{"compound": "GaCo3La2", "space_group": "R-3m, no. 166", "method": "DFT (PBEsol)", "theoretical bandgap [eV]": 0.00}
{"compound": "RhIr2Te8", "space_group": "P-1, no. 2", "method": "hybrid DFT (HSE06)", "density of states N(E) averaged over approximately E_F ± 0.4 eV [states/eV per atom]": 0.274}
{"compound": "C6H12As2O8", "space_group": "P-1, no. 2", "method": "rVV10", "remark": "without LO-TO splitting", "highest phonon wavenumber at q = 0 (without LO–TO splitting) [1/cm]": 3356}
{"compound": "Bi2S3", "space_group": "Pccn, no. 56", "system": "+2.4% biaxial strain in the (001) plane", "method": "MACE-MPA-0 (machine-learned potential)", "mean atomic volume [Å³/atom]": 30.9, "observed": "unstrained Bi2S3 (Pnma): volume 24.91 Å³/atom (diffraction)"}
{"compound": "VBr3", "space_group": "C2/m, no. 12", "system": "spins alternating (001) planes", "method": "HSE06+D3(BJ)", "net magnetic moment μ [μ_B/atom]": 0.00}
{"compound": "SO2", "space_group": "P4_2/mbc, no. 135", "method": "rev-vdW-DF2", "mean atomic volume [Å³/atom]": 14.0, "observed": "SO2 (Aea2): volume 18.45 Å³/atom (143 K, diffraction)"}
{"compound": "CuLiCl3", "space_group": "Cmc2_1, no. 36", "method": "HSE06+D3(BJ)", "remark": "doubtful: it includes the strain energy of another functional's geometry", "ΔE_f [eV atom⁻¹]": -1.19}
{"compound": "Pt9Co2Mn", "space_group": "P4/mmm, no. 123", "method": "MACE-MPA-0 (machine-learned potential)", "G_Hill [GPa]": 90.46, "polycrystalline Young's modulus (Hill) [GPa]": 241.3, "elastic constant C11 [GPa]": 329.5, "elastic constant C12 [GPa]": 200.8, "elastic constant C13 [GPa]": 197.9, "elastic constant C33 [GPa]": 325.4}